Calculated properties

DFT (PBEsol) gives ordered Hf0.5Ti0.5O2 in Pc (remark: doubtful) an electron band mass of 2.87 mₑ. DFT (PBEsol) gives antifluorite Mg2Ge in Fm-3m a K_0 of 53 GPa. Measurements on it find a bulk modulus of 54.6 GPa (Voigt average from measured stiffnesses). WC gives Fe3Co3Si2 in R3m (biaxial ε_∥ = -3%, (0001) plane) a net magnetic moment μ of 1.3 μ_B/atom. As measured, unstrained Fe1.5Co1.5Si (alloy, Fm-3m) has a saturation moment per atom of 1.405 μB (1.8 K, SQUID magnetometry). DFT (PBEsol) predicts that a 2D slab of TaWS4 has a density of electronic states g(E) within roughly 0.2 eV on either side of the Fermi level of 0.413 states/eV per atom. DFT-LDA predicts that Hf3Nb2C5 in R-3m (biaxial ε_∥ = +0.8%, (0001) plane) has a strain along the (0001) plane normal of -0.485 %. r2SCAN meta-GGA predicts that Nb2O5 in Pmm2 has an atomic volume of 12 Å^3/atom. In experiments on Nb2O5 (C2/c), the volume is 11.91 Å³/atom (diffraction). rigid-ion Morse (force field) predicts that Ba2TiSnO6 in Pmm2 (-2.4% biaxial strain in the (100) plane) (remark: doubtful) has an atomic volume of 13 Å^3/atom. B3PW91 gives cubic AlSb (biaxial ε_∥ = -4.5%, (001) plane) a computed energy band gap of 1.7 eV. As measured, unstrained AlSb (F-43m) has a band gap of 1.6 eV.